Simulation summary

Compound & Symmetry & System & Method & Remark & Mean atomic volume [Å3/atom] & measured \\
\hline
IrCu5 & R-3m & at 3 GPa & DFT-PBEsol & - & 12.7 & - \\
PtPdSi2 & Pmn21 & -3% uniaxial strain along [100] & DFT-PBEsol & - & 14.7 & - \\
hexagonal BiC2V & P6_3mc & +1.2% biaxial strain in the (0001) plane & DFT (LDA) & - & 16.9 & - \\
tetragonal ordered Sn0.25Ge0.75 & P-4m2 & - & SevenNet-l3i5 (machine-learned potential) & - & 26.3 & - \\
matlockite-type BrCaF & - & - & DFT-PBEsol & - & 19.8 & - \\
rhombohedral CdMnTe2 & R3m & at 1 GPa & PET-OMat-S (machine-learned potential) & not the ground state & 33.2 & - \\
beta-Si3N4 & P63/m & +1% uniaxial strain along [1-100] & DFT-PBE & - & 10.7 & unstrained Si3N4 (P63/m): volume = 10.40 Å³/atom (295 K, diffraction) \\
trigonal ordered Cd0.5Mg0.5S0.5Se0.5 & P3m1 & - & r2SCAN+D3(BJ) & - & 25.3 & - \\
rhombohedral C4Hf3Mo & R-3m & +2.25% biaxial strain in the (0001) plane & DFT-PBEsol & - & 12.0 & - \\
monoclinic CoNa2O4Ru & C2/m & - & PET-OMat-S (machine-learned potential) & - & 11.1 & - \\
cubic YAl2 (yttrium dialuminide) & Fd-3m & - & PET-OMat-S (machine-learned potential) & - & 20.4 & - \\
tetragonal O6SnSr2Ti & P4/mmm & - & rigid-ion Morse (force field) & - & 12.8 & - \\
Ruddlesden-Popper Mo2O7Sr3 & I4/mmm & -2% biaxial strain in the (001) plane & RPBE & - & 13.8 & - \\
monoclinic FeLiO8S2 & C2/m & -1.5% biaxial strain in the (100) plane & DFT-PBEsol & - & 11.2 & - \\
rhombohedral As4Ga8NP3 & R3m & - & r2SCAN+D4 & - & 20.0 & - \\
orthorhombic La2Ti2O7 (lanthanum dititanate) & Cmc2_1 & - & DFT-PBEsol & - & 12.4 & La2Ti2O7 (P21): volume = 12.65 Å³/atom (diffraction) \\
orthorhombic ordered Ga1.5Al0.5NP & Cmm2 & +3.6% biaxial strain in the (001) plane & PBEsol+D3(BJ) & - & 15.6 & - \\
cubic B6Co22In & Fm-3m & - & DFT-PBE & - & 10.0 & - \\
orthorhombic Ir3NiSi8 & Pmmm & - & MACE-MPA-0 (machine-learned potential) & - & 15.1 & - \\
zinc-blende ZnS & F-43m & +1% biaxial strain in the (111) plane & DFT-PBE & - & 20.5 & unstrained ZnS (F-43m): volume = 19.78 Å³/atom (diffraction) \\
trigonal FeTe2 (iron ditelluride) & P-3m1 & - & rev-vdW-DF2 & not the ground state & 22.8 & FeTe2 (Pnnm): volume = 21.44 Å³/atom (diffraction) \\
tetragonal ordered Hf0.5Zr0.5SiO4 & I-4m2 & -1.5% biaxial strain in the (001) plane & MACE-MPA-0 (machine-learned potential) & - & 10.9 & - \\
Hf3NbN4 & R-3m & -1% biaxial strain in the (0001) plane & PET-OMAD-S (machine-learned potential) & - & 11.0 & - \\
cubic perovskite CsF3Hg & - & -1% biaxial strain in the (001) plane & PET-MAD-S 1.6 (machine-learned potential) & - & 19.1 & unstrained CsF3Hg (Pm-3m): volume = 19.09 Å³/atom (diffraction) \\
Tl2AgInCl6 & P-3m1 & - & MACE-MPA-0 (machine-learned potential) & - & 31.3 & - \\
orthorhombic AgCu5Pt2 & Cmmm & - & DFT-PBEsol & - & 13.0 & - \\
tetragonal O4VW & I-4m2 & started as F222 & PET-OMat-S (machine-learned potential) & - & 12.7 & - \\
tetragonal Ge2MgY2 & P4/mbm & - & PET-OMat-S (machine-learned potential) & - & 22.5 & - \\
trigonal ordered In0.5Ga0.5Te & P-3m1 & - & PBEsol+D3 & - & 31.4 & - \\
Zr3GeO8 & R-3m & - & rigid-ion Morse (force field) & - & 10.5 & Zr3GeO8 (I-42m): volume = 10.91 Å³/atom (diffraction) \\
rhombohedral ordered Mg0.5Zn0.5Si0.5Ge0.5O3 & R3 & +1.5% biaxial strain in the (0001) plane & DFT-PBE & - & 9.9 & - \\
tetragonal GeO3Ti & P4mm & - & optB88-vdW & - & 12.9 & - \\